Task: estimate the r2SCAN meta-GGA result for MgP2 (I4122).
Answer: cell volume per atom 22 Å³ per atom

Task: estimate the r2SCAN meta-GGA result for tetragonal ordered Ge₀.₅Si₀.₅S₂ (I4̄).
Answer: cell volume per atom 23 Å³ per atom

Task: estimate the r2SCAN meta-GGA result for triclinic Ba₃GaN₃HF (P1̄).
Answer: cell volume per atom 18 Å³ per atom

Q: What does r2SCAN+D4 give for cubic IrSbTe (P2₁3)?
A: The cell volume per atom is 22 Å³ per atom.

Task: estimate the r2SCAN+rVV10 result for orthorhombic Au₂MoO₄ (C222).
Answer: cell volume per atom 16 Å³ per atom

Task: estimate the r2SCAN meta-GGA result for tetragonal ZnPdO₂ (P4₂/mmc).
Answer: cell volume per atom 12 Å³ per atom

Q: What does r2SCAN meta-GGA give for hexagonal NaHg₈ (P6/mmm)?
A: The cell volume per atom is 26 Å³ per atom.

Q: What does r2SCAN meta-GGA give for cubic molybdenum hemicarbide (Pn3̄m)?
A: The cell volume per atom is 15 Å³ per atom.

Task: estimate the r2SCAN meta-GGA result for Pb8Bi (I4/mmm).
Answer: cell volume per atom 31 Å³ per atom

Q: What does PBE0 give for romarchite (tin(II) oxide)?
A: The cell volume per atom is 18 Å³ per atom.
In experiments on it, the volume is 17.48 Å³/atom (diffraction).

Q: What does HSE06 hybrid DFT give for monoclinic Na₂PdC₄ (C2/m)?
A: The cell volume per atom is 16 Å³ per atom.

Q: What does HSE06 hybrid DFT give for AgCuAl2S4 (I-42m)?
A: The cell volume per atom is 20 Å³ per atom.

Task: estimate the r2SCANh result for monoclinic Tl₄ZrTi₂O₈ (C2/m).
Answer: cell volume per atom 19 Å³ per atom

Q: What does r2SCAN meta-GGA give for tetragonal BaSr₂BiF₄ (P4/mmm)?
A: The cell volume per atom is 22 Å³ per atom.

Task: estimate the r2SCAN meta-GGA result for tetragonal BaAg₂GeS₄ (I4̄2m).
Answer: cell volume per atom 24 Å³ per atom
As measured, it has a volume of 23.36 Å³/atom (diffraction).

Q: What does r2SCAN meta-GGA give for Sr8MnGe (P63/mmc)?
A: The cell volume per atom is 49 Å³ per atom.

Q: What does r2SCAN meta-GGA give for orthorhombic CaMnSiS₄ (I222)?
A: The cell volume per atom is 22 Å³ per atom.

Q: What does r2SCAN meta-GGA give for β-elemental tin?
A: The cell volume per atom is 28 Å³ per atom.
As measured, it has a volume of 27.06 Å³/atom (298 K, diffraction).

Q: What does r2SCAN meta-GGA give for cubic Mg₃Ga₂SiO₈ (P4₃32)?
A: The cell volume per atom is 10 Å³ per atom.

Q: What does r2SCAN+rVV10 give for AlIrSe3 (Pnma)?
A: The cell volume per atom is 23 Å³ per atom.

Q: What does r2SCAN+rVV10 give for Bi3TaO7 (C2221)?
A: The cell volume per atom is 15 Å³ per atom.

Task: estimate the r2SCAN+rVV10 result for monoclinic Rb₂KCd₇TlIn₃Sb₁₃ (Cm).
Answer: cell volume per atom 33 Å³ per atom

Task: estimate the r2SCAN meta-GGA result for NpCoC2 (P4/nmm).
Answer: cell volume per atom 11 Å³ per atom

Task: estimate the r2SCAN meta-GGA result for B2 HfRu.
Answer: cell volume per atom 17 Å³ per atom
Experimentally, it has a volume of 16.90 Å³/atom (diffraction).

Q: What does r2SCAN+rVV10 give for hexagonal TlTaS₂ (P6̄m2)?
A: The cell volume per atom is 22 Å³ per atom.

Task: estimate the HSE06 hybrid DFT result for trigonal LiMg₂Be₈AlN₈ (P312).
Answer: cell volume per atom 7 Å³ per atom

Task: estimate the r2SCAN meta-GGA result for monoclinic Ti₂MoC₂ (C2/m).
Answer: cell volume per atom 12 Å³ per atom

Task: estimate the r2SCAN meta-GGA result for hexagonal Hf₂InB₂ (P6̄m2).
Answer: cell volume per atom 15 Å³ per atom

Task: estimate the r2SCAN meta-GGA result for CaLuCuZn3As4 (P3m1).
Answer: cell volume per atom 20 Å³ per atom

Q: What does HSE06 hybrid DFT give for tetragonal ordered In₀.₅Ga₀.₅N (I4̄2d)?
A: The cell volume per atom is 13 Å³ per atom.

Q: What does HSE06 hybrid DFT give for monoclinic AlWO₄ (C2/m)?
A: The cell volume per atom is 10 Å³ per atom.
In the lab, AlWO4 (C2/m) shows a volume of 9.78 Å³/atom (diffraction).

Task: estimate the r2SCAN meta-GGA result for monoclinic YCCl (C2/m).
Answer: cell volume per atom 21 Å³ per atom